formula, space group, theory, result, experimental value
monoclinic HfTaNb5N7, Cm, DFT (PBE), calculated bandgap energy 0.0 eV, -
cubic perovskite YAlO3, -, PBEsol+D3(BJ)-ATM, cell volume per atom 10 A^3/atom, YAlO3 (P63/mmc): volume 12.34 Å³/atom (diffraction)
monoclinic ordered InP0.25As0.75, Cm, DFT (PBE), density 5.156 g/cm³; average distance from each atom to its closest neighbor 2.631 Å; lattice parameter a 14.38 Å; lattice parameter b 4.336 Å; lattice constant c 7.504 Å; cell angle beta (conventional cell) 100.1 degrees, -
rhombohedral CoAgCu2, R3m, DFT (PBEsol), electronic density of states near the Fermi level (within about 0.2 eV) 0.715 states/eV per atom; average Fermi velocity 4.102 10⁵ m/s; spin polarization near EF -56.60 %; maximum local spin moment 1.664 μB; unscreened plasma energy averaged over polarisation directions 6.616 eV; in-plane Drude plasma frequency 6.725 eV, -